Calculated properties

According to r2SCAN, BaScGeF (space group P4/nmm, #129) ((110)-plane biaxial strain: -1%) has a mean atomic volume of 25 Å³ per atom.
Measurements on CuGaI4 (I-4) find a volume of 35.91 Å³/atom (diffraction). At the PBEsol level, CuGaI4 (space group I-4, #82) shows a mean atomic volume of 35 Å³ per atom.